Simulation summary

Within DFT-r2SCAN, Be$_{4}$SeTe$_{3}$ in P$\bar{4}$m2 is found to have a refractive indices for light polarised (across c) of 2.571 and a refractive indices for light polarised (along c) of 2.570.
silicon carbide in P3m1 was studied in DFT-r2SCAN, where its refractive indices for light polarised (along c) equals 2.595. As measured, SiC (moissanite, P63mc) has a refractive index of 2.654 (single crystal, at 755 nm, along c).
Within DFT-r2SCAN, Be$_{5}$Se$_{2}$Te$_{3}$ in I$\bar{4}$m2 is found to have a refractive indices for light polarised (across c) of 2.538 and a refractive indices for light polarised (along c) of 2.532.
Within DFT-r2SCAN, Pr3Si2O7Cl3 in P21 is found to have a refractive indices for light polarised (at θ = 4° from z and φ = 0° from x) of 1.898 and a refractive indices for light polarised (at θ = 86° from z and φ = 180° from x) of 1.918.
aluminium phosphate in P2$_{1}$ was studied in DFT-r2SCAN, where its refractive indices for light polarised (at θ = 48° from z and φ = 180° from x) equals 1.450, its refractive indices for light polarised (at θ = 42° from z and φ = 0° from x) equals 1.452 and its refractive indices for light polarised (along b) equals 1.453. In the lab, AlPO4 (P3221) shows a refractive index of 1.5235 (at 589 nm, in the basal plane, mineralogical optical data).
Within DFT-r2SCAN, chalcopyrite N$_{2}$NaP is found to have a refractive indices for light polarised (across c) of 1.955 and a refractive indices for light polarised (along c) of 1.939.
Within DFT-r2SCAN, CuAu-ordered GaAlN2 in P-4m2 is found to have a refractive indices for light polarised (across c) of 2.198 and a refractive indices for light polarised (along c) of 2.194.
Within DFT-r2SCAN, BaN$_{8}$Si$_{6}$ in Imm2 is found to have a refractive indices for light polarised (along a) of 2.083, a refractive indices for light polarised (along b) of 2.107 and a refractive indices for light polarised (along c) of 2.133.